First-principles data

Calculations on CoPt₂Ni (P3m1) with LAK yield a D(E) averaged from about 0.2 eV below to about 0.2 eV above EF of 0.840 states/eV per atom, a mean Fermi velocity ⟨vF⟩ of 4.031 10⁵ m/s, a spin polarization near the Fermi level of -58.50 % and a maximum local spin moment of 2.114 μ_B.
In experiments on NiMn (P4/mmm), the volume is 11.89 Å³/atom (diffraction). With GGA-PBE, we obtain for NiMn (P-6m2) (remark: doubtful) a cell volume per atom of 10.7 Å³/atom.
Calculations on Cd₆HgSeTe₆ (Cm) with PET-OMAD-S (machine-learned potential) yield a Hill shear modulus of 13.18 GPa, an isotropic Young's modulus in the Voigt–Reuss–Hill (VRH) scheme of 35.71 GPa, a Poisson's ratio (Hill) of 0.355, a longitudinal sound velocity vl (polycrystalline) of 3.095 km s⁻¹, an isotropic aggregate VS of 1.468 km s⁻¹ and a Debye temperature derived from elastic moduli of 152.8 K.
Calculations on NbWO₄ (P2₁/c) (at 4 GPa) with MACE-MPA-0 (machine-learned potential) yield a cell volume per atom of 11.2 Å³/atom.
Calculations on HgAl₂S₄ (Fd-3m) with GGA-PBE (remark: doubtful) yield a relative permittivity εr (electronic contribution, averaged over directions) of 7.734 and a static refractive index n(0) averaged over directions of 2.781.
With GGA-PBE, we obtain for ordered CdS₀.₅Se₀.₅ (P3m1) (ordered P3m1 structure with 17% unlike-atom pairs) a calculated band gap of 0.69 eV.
With LDA, we obtain for alpha-GeSe (Pnma) (remark: doubtful: the gap is so narrow that the bands may be inverted) an electron effective mass of 0.18 m_e.
Calculations on Al3PAs2 (P3m1) with PBE+D3(BJ) yield a bulk modulus B of 78 GPa.